Calculated properties

When low-cristobalite AlPO4 (No. 20) is calculated with PBEsol (remark: without LO-TO splitting), the highest Γ-point phonon frequency is 1205 cm^-1. We ran r2SCAN on K2Li4LaAcAs4 (No. 12) (under biaxial strain of +1% in the (001) plane) and found that its atomic volume is 26 Å³ per atom. We ran WC on the Ni-Pt-Pb compound NiPtPb2 (No. 164) and found that its mean density of states in a window of roughly ±0.2 eV centred on EF is 0.499 states/eV per atom and its average Fermi velocity is 7.691 10⁵ m/s. We ran HSE06 on CdHg2SeTe2 (I-4m2) and found that its calculated Eg^dir is 0.352 eV and its harmonic average of the effective mass of holes over crystal directions is 0.077 m₀. When Sn6SiC (No. 156) (under biaxial strain of -0.75% in the (0001) plane) is calculated with PET-OMat-S (machine-learned potential) (remark: without LO-TO splitting), the highest Γ-point phonon frequency is 493 cm^-1. We ran PBEsol on the Ti-Fe-Pd compound TiFe4Pd (No. 216) (remark: doubtful) and found that its lowest zone-center optical phonon frequency (negative if imaginary) is 157.7 cm^-1. We ran optPBE-vdW on the V-Zn compound VZn (No. 11) (remark: doubtful) and found that its average Fermi velocity is 2.218 10⁵ m/s. When BaNi2P2 (I4/mmm) (+3.6% biaxial strain in the (001) plane, other dimensions held) is calculated with HSE12 (remark: doubtful: it relaxed to a cell whose proportions differ from the given one's by over 8%), the lowest zone-center optical phonon frequency (negative if imaginary) is -70.13 cm^-1. When BaCrNiAs2 (I-4m2) (at 12 GPa) is calculated with LAK (remark: doubtful), the mean density of states in a window of roughly ±0.2 eV centred on EF is 0.251 states/eV per atom, the spin polarization ratio near the Fermi energy is 92.41 % and the largest local spin magnetic moment μ_spin is 2.845 μB. When Sr2ZnSe2F2 (P-4m2) (on the lattice of Sr2ZnTe2F2) is calculated with HSE06, the average nearest-neighbor distance ⟨dNN⟩ is 2.585 Å and the mean bond length between the Se site and its 2 nearest neighbours is 2.619 Å. When 1T-TaSe2 (No. 164) is calculated with HLE17, the mean density of states in a window of roughly ±0.2 eV centred on EF is 0.623 states/eV per atom and the average Fermi velocity is 4.241 10⁵ m/s. We ran PBEsol on the Mg-Zr-Ir-In compound MgZrIrIn (No. 216) (under uniaxial strain of +1.5% in the [110] direction) (remark: doubtful) and found that its static εr is 37. We ran r2SCAN-L on La2GaCoO6 (lanthanum gallium cobalt oxide) (No. 148) (remark: doubtful: the cell isn't fully relaxed) and found that its E_f is -2.7 eV per atom. When TiNiAl2 (P4/mmm) is calculated with LAK, the atomic volume is 14 Å³ per atom. We ran r2SCAN on the Ti-Ta-Mo compound TiTa2Mo6 (No. 162) and found that its a-axis lattice constant is 7.731 Å, its c-axis lattice parameter is 2.799 Å, its theoretical density is 11.29 g/cm^3 and its average nearest-neighbor distance ⟨dNN⟩ is 2.720 Å. When HgBiP (mercury bismuth phosphide) (No. 156) is calculated with PBEsol, the mean density of states in a window of roughly ±0.2 eV centred on EF is 0.318 states/eV per atom, the Hill shear modulus is 17.98 GPa, the Hill-averaged Young's modulus is 47.09 GPa, the c11 is 79.81 GPa, the c12 is 21.18 GPa and the c13 is 31.00 GPa. We ran SevenNet-0 (machine-learned potential) on InAlAsSb (No. 25) (external pressure of 2 GPa) and found that its atomic volume is 29 Å³ per atom. When Al3NAs2 (No. 119) (external pressure of 8 GPa) is calculated with HSE06, the calculated Eg^dir is 1.207 eV. We ran r2SCAN+rVV10 on GaScInN3 (gallium scandium indium nitride) (No. 44) and found that its atomic volume is 11 Å³ per atom. When Mg2Cd3SeTe4 (No. 160) (+2.4% biaxial strain in (10-10), no Poisson relaxation) is calculated with PBEsol (remark: without LO-TO splitting), the highest Γ-point phonon frequency is 279 cm^-1. We ran r2SCAN+SOC on Al2Tl2SSe3 (No. 156) (under biaxial strain of -2% in the (0001) plane) and found that its calculated band gap is 0.0 eV. When Ca5Se4Te (No. 87) (under biaxial strain of -2% in the (001) plane) is calculated with r2SCAN+D3(BJ)-ATM, the atomic volume is 26 Å³ per atom. When wolframite-type MgWO4 is calculated with r2SCAN, the d_min(O–first shell) is 1.790 Å and the largest O–ligand distance in the first coordination shell is 2.139 Å. When Ba5Sb4 (barium antimonide) (No. 64) is calculated with r2SCAN, the frequency of the highest optical mode at Γ in the computed cell is 156.8 cm^-1. When the V-W-Al compound V3W2Al (No. 123) is calculated with HSE06, the atomic volume is 14 Å³ per atom. We ran HSE06 on the Ti-V-W compound TiV4W (No. 216) (+2% biaxial strain in (001), no Poisson relaxation) (remark: doubtful: the cells may differ in a second way, such as a distortion that only some of them made, so their differences needn't come from the stated change) and found that its mean density of states in a window of roughly ±0.2 eV centred on EF is 0.691 states/eV per atom, its total energy per atom referenced to zero strain is 6.763 meV atom⁻¹ and its mean biaxial stress (tension positive) is 6.560 GPa. We ran vdW-DF-cx on the Ta-Au-In compound Ta2Au2In (No. 139) and found that its mean density of states in a window of roughly ±0.2 eV centred on EF is 0.848 states/eV per atom. When chalcopyrite CuGaSe2 is calculated with mBJ, the calculated Eg^dir is 1.018 eV. Experimentally, CuGaSe2 (I-42d) has a band gap of 1.7 eV (experimental value quoted from Samanta). When the V-Ni-Bi compound VNi6Bi (No. 123) (under biaxial strain of -2% in the (001) plane) is calculated with LDA, the atomic volume is 12 Å³ per atom. When Mo3WN2 (molybdenum tungsten nitride) (No. 25) (under uniaxial strain of +2% in the [001] direction) is calculated with r2SCAN, the largest N–ligand distance in the first coordination shell is 2.265 Å and the average transverse strain is -0.523 %. When the Ta-Co-Al compound Ta2CoAl3 (No. 166) (external pressure of 7.5 GPa) is calculated with LDA, the mean density of states in a window of roughly ±0.2 eV centred on EF is 0.740 states/eV per atom. We ran r2SCAN on CsRb2InBr4 (cesium rubidium indium bromide) (No. 10) (uniaxial ε_[010] = +3.6%, ε⊥ = 0) and found that its total energy per atom referenced to zero strain is 3.565 meV atom⁻¹ and its uniaxial stress (+ tensile, − compressive) is 0.728 GPa.